Calculated properties

TaNb2Ni9 (space group P63mc) was studied in DFT-PBE, where its magnetic moment equals 0.00 μB/atom. ReMo3S8 (space group No. 187) was studied in r2SCAN+D3(BJ)-ATM, where its magnetic moment equals 0.07 μB/atom. Within rSCAN, RuHfN2 (space group No. 123) is found to have a magnetic moment of 0.11 μB/atom. Within DFT-PBE, Fe (iron) (space group No. 229) (bcc starting configuration) is found to have a magnetic moment of 2.01 μB/atom. When Fe (Im-3m) is measured, the saturation moment per atom is 2.2 μB (bcc, 0 K). Within DFT-r2SCAN, Ni3Rb2Ge5O14 (space group No. 2) is found to have a magnetic moment of 0.25 μB/atom. Within DFT-r2SCAN, Cr4BaO8 (space group No. 148) is found to have a magnetic moment of 0.77 μB/atom. Within DFT-PBEsol, Fe6CuNi (space group P4/mmm) is found to have a magnetic moment of 2.00 μB/atom. Within DFT-PBEsol, CoNiB (space group Fmmm) is found to have a magnetic moment of 0.18 μB/atom. Within DFT-PBE, Ru2LaNaO6 (space group No. 38) is found to have a magnetic moment of 0.14 μB/atom. Within PBE+U, VBiAgO4 (space group No. 95) is found to have a magnetic moment of 0.14 μB/atom. eta carbide (Fe2C) (FM ordering) was studied in MS2, where its magnetic moment equals 1.16 μB/atom. When Fe2C (ε) is measured, the saturation moment per atom is 1.15 μB. Within PBE+D3(BJ), ZrV3Se6Te2 (space group No. 6) is found to have a magnetic moment of 0.27 μB/atom. VNaKF6 (space group No. 216) (+1% equibiaxial strain in (001)) was studied in rSCAN, where its magnetic moment equals 0.11 μB/atom. HfTi2BaO6 (space group No. 155) (pressurized to 6 GPa) was studied in DFT-PBE, where its magnetic moment equals 0.13 μB/atom. tetragonal SRO (space group No. 140) was studied in DFT-PBE, where its magnetic moment equals 0.36 μB/atom. As measured, SrRuO3 (Pnma) has a net moment of 0.324 μB/atom (roughly, extrapolated to 0 K, by SQUID magnetometry, on a single crystal). Mn4Na4PAs3 (space group No. 99) (+1.6% equibiaxial strain in (100)) was studied in DFT-PBEsol, where its magnetic moment equals 0.00 μB/atom. Within DFT-PBEsol, Mn3Fe3Ni4 (space group P4/mmm) (+3.6% uniaxial strain along [110]) (remark: doubtful) is found to have a magnetic moment of 0.98 μB/atom. MnVRbO6 (space group No. 74) (+2.25% equibiaxial strain in (100)) was studied in DFT (LDA), where its magnetic moment equals 0.11 μB/atom. Within WC, Pd4PtCo4Fe3 (space group No. 25) (-2.25% equibiaxial strain in (010)) is found to have a magnetic moment of 1.44 μB/atom. VReS2Te2 (space group P-6m2) was studied in vdW-DF-C09, where its magnetic moment equals 0.12 μB/atom. Within DFT-PBEsol, ReMnPt4Ga2 (space group R-3m) (remark: doubtful) is found to have a magnetic moment of 0.59 μB/atom. Within DFT-PBEsol, Co2CeKO6 (space group No. 123) is found to have a magnetic moment of 0.33 μB/atom. Within WC, spinel CuGa2O4 (space group Fd-3m) is found to have a magnetic moment of 0.14 μB/atom. MnCo2Fe3 (space group No. 123) (-3% equibiaxial strain in (001)) was studied in DFT-PBEsol, where its magnetic moment equals 1.98 μB/atom.